GGA-PBE gives rutile titanium(IV) oxide a volume of 11 Å^3/atom. Experiment gives it a volume of 10.38 Å³/atom (diffraction).
MACE-MPA-0 (machine-learned potential) gives HgAg2SiTe4 [I-42m, no. 121] a volume of 33 Å^3/atom.
GGA-PBEsol predicts that BaCsI3 [Pnma, no. 62] has a volume of 48 Å^3/atom.
GGA-PBE gives BaAu2PbO4 [C2/m] a volume of 20 Å^3/atom.
GGA-PBE predicts that Ga5InP3Sb3 [Cm, no. 8] has a volume of 26 Å^3/atom.
PET-OMAD-S (machine-learned potential) predicts that In2GaAlSb3As [Pm] has a volume of 30 Å^3/atom.
GFN1-xTB (tight binding) predicts that Al5GaAs2P4 [Cm, no. 8] has a volume of 17 Å^3/atom.
GGA-PBEsol gives Ti7C2N5 [C2/m, no. 12] a volume of 9 Å^3/atom.
r2SCAN+rVV10 gives GeBi2Te4 [R3m, no. 160] a volume of 33 Å^3/atom. As measured, GeBi2Te4 (R-3m) has a volume of 29.61 Å³/atom (diffraction).
PET-OMAD-S (machine-learned potential) gives sudburyite (palladium monoantimonide) a volume of 20 Å^3/atom. Experiment gives it a volume of 20.10 Å³/atom (diffraction).
GGA-PBEsol gives TaBaNO2 [P4/mmm, no. 123] a volume of 14 Å^3/atom.
MACE-MPA-0 (machine-learned potential) predicts that NiMoSi [F-43m, no. 216] has a volume of 15 Å^3/atom.
rSCAN gives face-centered cubic elemental cadmium a volume of 22 Å^3/atom. As measured, Cd (P63/mmc) has a volume of 21.59 Å³/atom (diffraction).
r²SCAN gives ZnCdGe2O6 [R3, no. 146] a volume of 11 Å^3/atom.
r²SCAN predicts that YGdGe2 [Amm2, no. 38] has a volume of 23 Å^3/atom.
DFT-LDA predicts that Ir3Ni [Pm-3m, no. 221] has a volume of 13 Å^3/atom.
MACE-MPA-0 (machine-learned potential) predicts that ZnHfO3 [R32, no. 155] has a volume of 12 Å^3/atom.
PET-MAD-S 1.6+D3(BJ) (machine-learned potential) predicts that GaAlIn2Sb4 [I-42m, no. 121] has a volume of 31 Å^3/atom.
GGA-PBE gives γ-Ge3N4 [Fd-3m] a volume of 10 Å^3/atom.
DFT-LDA predicts that cubic SrSnO3 [Pm-3m] has a volume of 13 Å^3/atom. Experiment gives SrSnO3 (Pnma) a volume of 13.13 Å³/atom (diffraction).
PET-OMat-S (machine-learned potential) predicts that thallium gallium ditelluride (TlGaTe2) [I4/mcm, no. 140] has a volume of 32 Å^3/atom. Measurements on it find a volume of 30.48 Å³/atom (diffraction).
PET-OMat-S (machine-learned potential) predicts that cobalt disilicide (CoSi2) [P4/mmm, no. 123] has a volume of 13 Å^3/atom. Experimentally, CoSi2 (Fm-3m) has a volume of 12.87 Å³/atom (diffraction).
SCAN gives NbAg3S4 [P-43m, no. 215] a volume of 27 Å^3/atom.
SevenNet-l3i5 (machine-learned potential) predicts that Hf5MnAs4 [C2/m] has a volume of 18 Å^3/atom.
PET-MAD-S 1.6 (machine-learned potential) gives ZnPd3 [P6_3/mmc, no. 194] a volume of 14 Å^3/atom.
GGA-PBEsol gives K4I3Cl [Im-3m, no. 229] a volume of 35 Å^3/atom.
PET-OMAD-S (machine-learned potential) gives Si2CGe [P3m1] a volume of 15 Å^3/atom.
r²SCAN predicts that L12 PdNi3 [Pm-3m, no. 221] has a volume of 12 Å^3/atom.
PET-OMAD-S (machine-learned potential) gives Pd4TeSe7 [P3m1] a volume of 20 Å^3/atom.
SevenNet-0 (machine-learned potential) gives hexagonal zinc monoselenide a volume of 24 Å^3/atom. Measurements on it find a volume of 22.39 Å³/atom (diffraction).
MACE-MPA-0 (machine-learned potential) gives CdMg2O3 [Immm, no. 71] a volume of 11 Å^3/atom.
r²SCAN gives In3Ga5Al2Sb10 [Pm] a volume of 31 Å^3/atom.